First-principles data

AlB<sub>4</sub>N<sub>5</sub> (I-4m2, tetragonal) / QSGW / calculated band gap 5.44 eV
HfTiN<sub>2</sub>O (I4mm, tetragonal), (110) in-plane biaxial strain of -0.8% / DFT (PBEsol) / calculated band gap 0.87 eV
SrAg2O2 (P-3m1) / r2SCAN meta-GGA / calculated band gap 0.00 eV
ordered GaAs<sub>0.5</sub>Sb<sub>0.5</sub> (P4/nmm, tetragonal) / HSE06 hybrid DFT / calculated band gap 0.00 eV; vs measured: GaAs0.5Sb0.5 (alloy, F-43m): band gap 0.81 eV
Ba2SrCaC4O12 (Pm) / HSE06 hybrid DFT / calculated band gap 6.49 eV
LuTi<sub>2</sub>Al<sub>4</sub> (I4/mmm, tetragonal) / HSE06 hybrid DFT / calculated band gap 0.00 eV
In<sub>2</sub>S<sub>3</sub> (Cm, monoclinic) / RS-DDH / calculated band gap 2.01 eV; vs measured: In2S3 (beta, tetragonal, I41/amd): band gap 2.0 eV (single crystal, optical absorption)
SrInAs (P3m1, trigonal) / r2SCAN+D3(BJ) / calculated band gap 0.62 eV
BaSr<sub>3</sub>Mg<sub>2</sub>As<sub>4</sub> (Cm, monoclinic) / evGW@r2SCAN / calculated band gap 1.80 eV
ordered In<sub>0.6</sub>Al<sub>0.4</sub>P (Imm2, orthorhombic) / sX-LDA / calculated band gap 1.74 eV; vs measured: In0.6Al0.4P (alloy, P63mc): band gap 2.23 eV (nanostructure, 300 K, photoluminescence)
K2NiF4-type Ca<sub>2</sub>SiO<sub>4</sub> (I4/mmm, tetragonal) / B3PW91 / calculated band gap 6.44 eV
Ge<sub>3</sub>Si<sub>2</sub>C (I-4m2, tetragonal), P = 5 GPa / N12-SX (remark: doubtful) / calculated band gap 0.28 eV
Zn<sub>2</sub>Sb<sub>2</sub>O<sub>7</sub> (C2/c, monoclinic) / r2SCAN+D3(BJ) / calculated band gap 2.15 eV
Pd3Si2 (R-3m), -2.4% biaxial strain in the (0001) plane / DFT (PBEsol) / calculated band gap 0.00 eV
YCuOTe (P4/nmm, tetragonal), cell parameters taken from LaCuOTe / HSE06 hybrid DFT / calculated band gap 2.00 eV
MgHfIrGa (F-43m, cubic) / r2SCAN+rVV10 / calculated band gap 1.27 eV
NaBeP (P63/mmc) / DD-r2SCANH / calculated band gap 2.54 eV
GaAl2P3 (I-4m2), at 0.5 GPa / PBE0 / calculated band gap 2.90 eV
ScMg<sub>3</sub>AlO<sub>6</sub> (R3m, rhombohedral) / DD-r2SCANH / calculated band gap 7.17 eV
ZnLa<sub>2</sub>VO<sub>6</sub> (R-3, rhombohedral) / M06-SX / calculated band gap 3.46 eV
SrGaAlS4 (P4/nbm) / WC / calculated band gap 3.07 eV
Sr<sub>3</sub>Ag<sub>2</sub>Cu<sub>2</sub>P<sub>4</sub> (P-3m1, trigonal) / HSE06 hybrid DFT / calculated band gap 0.00 eV
YScO<sub>4</sub> (Cm, monoclinic), (010) in-plane biaxial strain of +2% / HSE06 hybrid DFT / calculated band gap 5.37 eV
Ba<sub>4</sub>YLu<sub>3</sub>O<sub>10</sub> (C2, monoclinic) / DFT (PBEsol) / calculated band gap 2.46 eV
Mn2GaSi (P4/mmm), on the lattice of Mn2AlSi / HSE06 hybrid DFT / calculated band gap 0.00 eV
BeZnSeTe (Pmm2, orthorhombic), under uniaxial strain of +1.2% in the [001] direction / HSE06 hybrid DFT / calculated band gap 2.31 eV
Rb<sub>2</sub>Na<sub>2</sub>HfTe<sub>4</sub> (C222, orthorhombic), cell parameters taken from Cs<sub>2</sub>Na<sub>2</sub>HfTe<sub>4</sub> / DFT-LDA / calculated band gap 1.73 eV
La<sub>2</sub>Cu (R-3m, rhombohedral) / HSE06 hybrid DFT / calculated band gap 0.00 eV
WCu<sub>2</sub>Ni (Pmmm, orthorhombic), cell parameters taken from WPt<sub>2</sub>Ni / DFT-LDA / calculated band gap 0.00 eV
Cr<sub>4</sub>N (Cmmm, orthorhombic), P = 2.5 GPa / mBEEF / calculated band gap 0.00 eV
ScCoFeGe<sub>2</sub> (I-4m2, tetragonal), -2.25% biaxial strain parallel to (001), zero out-of-plane strain / r2SCAN+rVV10 / calculated band gap 0.00 eV
Ca3Mg3La4 (P2/m) / HISS / calculated band gap 0.00 eV